Calculated properties

## Li4TiS4 (I-42m), (001) face
r2SCAN results
surface energy: 0.3 J/m2

## rock salt strontium telluride (Fm-3m)
r2SCAN results
bulk modulus: 35 GPa
measured: bulk modulus = 40 GPa (powder, high-pressure X-ray diffraction)

## Ca2TiO4 (I4/mmm)
r2SCAN results
formation energy: -3.3 eV/atom

## magnesium germanium phosphide (I-42d)
an optimally tuned hybrid (PBE-based) results
tuned share of exact exchange at short range: 23.0 %
spread of the Wannier function that it's tuned on: 2.94 Å²

## Ti2CrRh (P4/mmm), (211) face
r2SCAN results
work function: 3.7 eV

## Li2B2S5 (Cmcm), (101) face
r2SCAN results
surface energy: 0.2 J/m2

## MgCdTe2 (P-4m2)
r2SCAN results
density: 4.72 g/cm³
energy above competing phases: 3 meV/atom
cohesive energy: 2.64 eV/atom

## Mg2Si5N8 (Cc), (11-1) face
r2SCAN results
remark: may be polar
surface energy: 2.4 J/m2

## MnRu3Si8 (P4/mmm)
r2SCAN results
formation energy: -0.3 eV/atom

## lithium hydroxide (P4/nmm)
the RPA on the volume (on r2SCAN's orbitals) results
volume by the RPA: 8.97 Å³ per atom
measured: volume = 9.08 Å³/atom (diffraction)

## ErPtSi (Pnma)
r2SCAN results
shear modulus: 70.2 GPa
Young's modulus: 182 GPa

## Tm5TaN6 (C2/m)
r2SCAN results
bulk modulus: 213 GPa

## Co2RhS4 (Imma)
r2SCAN results
volume: 16 Å³/atom

## ordered MgTe0.8Se0.2 (P3m1)
r2SCAN+rVV10 results
formation energy: -1.1 eV/atom

## ScCo3B2 (P6/mmm)
r2SCAN results
density: 6.67 g/cm³
energy above competing phases: 7 meV/atom
cohesive energy: 5.56 eV/atom
states at Fermi level: 0.33 per eV per atom

## K3Cu3As2 (R-3m)
HSE06 results
theoretical band gap: 2.1 eV

## Cs4CrSe4 (P42/nmc)
r2SCAN+DMFT on the frontier bands at 600 K, paramagnetic results
gap of the paramagnet by DMFT on the frontier bands: 3.3 eV
lasting local moment by DMFT on the frontier bands: 2 μB

## Ta2Be (I4/mcm), (100) face
r2SCAN results
work function: 4.1 eV

## Sc2FeIr5B2 (P4/mbm)
r2SCAN results
volume: 13 Å³/atom
measured: volume = 13.30 Å³/atom (diffraction)

## Hf2Al3 (Fdd2)
the RPA on formation and cohesion (on r2SCAN's orbitals) results
cohesive energy by the RPA: 4.88 eV per atom
formation energy by the RPA: -0.41 eV per atom

## cubic double perovskite strontium magnesium tungstate
r2SCAN results
formation energy: -3.0 eV/atom

## BiRu2O6 (P-31m)
r2SCAN results
bulk modulus: 145 GPa

## MnCo5Ga2 (I4/mmm)
r2SCAN results
net magnetic moment: 1.3 μB/atom

## ZnIrF6 (R-3)
r2SCAN results
formation energy: -2.0 eV/atom